DFT results

crystal & space group & case & functional & remark & result & measured \\
\hline
AuCuSn$_{2}$ & P$\bar{3}$m1 & - & PBE & - & atomic volume 21.8 Å^3/atom & - \\
KHg$_{2}$ & Imma & (100) slab, t$_{film}$ = 10.2 Å & BLYP & - & work function φ 2.75 eV & - \\
Cu$_{3}$Ni & Pm$\bar{3}$m & (111) slab, t$_{film}$ = 4.1 Å & WC & - & DOS within ~0.2 eV of E$_{F}$ 0.688 states/eV per atom & - \\
L12 ZrIr$_{3}$ & Pm$\bar{3}$m & - & PET-OMat-S (machine-learned potential) & - & E$_{form}$ -0.75 eV/atom & - \\
Fe$_{5}$Ni$_{2}$ & C2/m & (100) slab, t$_{film}$ = 8.2 Å & PBE & - & DOS within ~0.2 eV of E$_{F}$ 1.019 states/eV per atom; spin polarisation in the vicinity of the Fermi level -57.30 %; largest atomic spin magnetic moment 2.707 Bohr magnetons & - \\
K$_{6}$Si$_{2}$O$_{7}$ & P2$_{1}$/c & $\mathrm{H_{i}}^{0}$, 30-atom supercell, referenced to the pure elements & r²SCAN+D3(BJ) & doubtful: it includes the strain energy of another functional's geometry & formation enthalpy 2.17 eV & - \\
ZrCl & R$\bar{3}$m & free-standing 2D crystal, thickness of 3 layers & r2SCAN & doubtful & DOS within ~0.2 eV of E$_{F}$ 0.211 states/eV per atom & - \\
ferroelectric orthorhombic ZrO$_{2}$ & - & - & PBE & - & atomic volume 11.6 Å^3/atom & volume 11.28 Å³/atom (diffraction) \\
TlBiS2 & R-3m & (11-20) surface, 8.3 Å film & PBE & - & γ$_{surf}$ 0.23 J/m^2 & - \\
Au2Cu3 & C2/m & (001) surface, 11.1 Å film & PBEsol & - & work function φ 4.78 eV & - \\
WMoSb$_{2}$ & P$\bar{6}$m2 & (11$\bar{2}$0) slab, t$_{film}$ = 3.6 Å & PBE & - & ⟨d$_{NN}$⟩ 2.778 Å; z$_{max}$ − z$_{min}$ of the slab's atomic positions 2.902 Å; minimum interatomic distance 2.775 Å & - \\
Ta$_{2}$Nb$_{3}$WC$_{6}$ & C2/m & (100) slab, t$_{film}$ = 9.4 Å & PET-OMAD-S (machine-learned potential) & - & γ$_{surf}$ 3.12 J/m^2 & - \\